{"formula": "Bi1 Br6 Cs2 K1", "sg": "C2/m, no. 12", "xc": "r2SCAN+rVV10", "cell volume per atom [A^3/atom]": 39.9}
{"formula": "Ca1 O1", "sg": "Pm-3m, no. 221", "xc": "r2SCAN0", "cell volume per atom [A^3/atom]": 12.1, "lab value": "Ca1 O1 (Fm-3m): volume = 13.92 Å³/atom (300 K, diffraction)"}
{"formula": "C1 Mo3 P1", "sg": "Cmcm, no. 63", "xc": "r2SCAN", "cell volume per atom [A^3/atom]": 12.8}
{"formula": "In1 O6 Os2", "sg": "P4_2/mnm, no. 136", "xc": "r2SCAN", "cell volume per atom [A^3/atom]": 11.4}
{"formula": "As2 Fe1 Mn1", "sg": "P2_1/m, no. 11", "case": "no spin", "xc": "r2SCAN", "cell volume per atom [A^3/atom]": 13.1}
{"formula": "NH5VSe2O7", "sg": "P21/m", "xc": "r2SCAN", "cell volume per atom [A^3/atom]": 10.3, "lab value": "volume = 10.30 Å³/atom (diffraction)"}
{"formula": "Fe1 Lu1 Mn1 O4", "sg": "Imma, no. 74", "xc": "r2SCAN", "cell volume per atom [A^3/atom]": 12.1}
{"formula": "ScHf2Nb2N4", "sg": "R-3m", "xc": "r2SCAN", "cell volume per atom [A^3/atom]": 12.2}
{"formula": "RbCuMoS4", "sg": "I-4", "xc": "r2SCAN", "cell volume per atom [A^3/atom]": 25.8}
{"formula": "CoFe3O6", "sg": "Cm", "xc": "HSE06", "cell volume per atom [A^3/atom]": 10.5}
{"formula": "half-Heusler LiMgP", "xc": "HSEsol", "cell volume per atom [A^3/atom]": 17.6}
{"formula": "B6 Co2 Y1", "sg": "Cmmm, no. 65", "xc": "PBE", "cell volume per atom [A^3/atom]": 9.0}
{"formula": "Br1 In1 O1", "sg": "Pmmn, no. 59", "xc": "rev-vdW-DF2", "cell volume per atom [A^3/atom]": 21.7}
{"formula": "KCo2O4", "sg": "C2/m", "xc": "r2SCAN", "cell volume per atom [A^3/atom]": 12.1}
{"formula": "La3 Sb1 Se3", "sg": "Cc, no. 9", "xc": "r2SCAN+rVV10", "cell volume per atom [A^3/atom]": 28.1}
{"formula": "K4 Mn3 Ni1 P4", "sg": "P-42m, no. 111", "xc": "r2SCAN", "cell volume per atom [A^3/atom]": 22.1}
{"formula": "ScHf2Ta2N4", "sg": "R-3m", "xc": "r2SCAN", "cell volume per atom [A^3/atom]": 12.1}
{"formula": "Li1 Ni1 O2", "sg": "C2/c, no. 15", "xc": "r2SCAN+U", "cell volume per atom [A^3/atom]": 8.3}
{"formula": "Au1 Na1 Te1", "sg": "R-3c, no. 167", "xc": "r2SCAN+rVV10", "cell volume per atom [A^3/atom]": 28.5, "lab value": "Au1 Na1 Te1 (P63/mmc): volume = 25.54 Å³/atom (diffraction)"}
{"formula": "Mn6 Sn6 Th1", "sg": "P6/mmm, no. 191", "xc": "r2SCAN+rVV10", "cell volume per atom [A^3/atom]": 19.8}
{"formula": "FePO4", "sg": "P63", "xc": "r2SCAN+U", "cell volume per atom [A^3/atom]": 17.6, "lab value": "FePO4 (P3121): volume = 13.94 Å³/atom (diffraction)"}
{"formula": "Ba2 Co1 Ni1 O6", "sg": "P-3m1, no. 164", "xc": "r2SCAN", "cell volume per atom [A^3/atom]": 13.2}
{"formula": "Cl3 Cs4 Sb1 Zn1", "sg": "P3m1, no. 156", "xc": "r2SCAN+rVV10", "cell volume per atom [A^3/atom]": 38.7}
{"formula": "AuSbTe", "sg": "P-3m1", "xc": "r2SCAN+rVV10", "cell volume per atom [A^3/atom]": 25.2}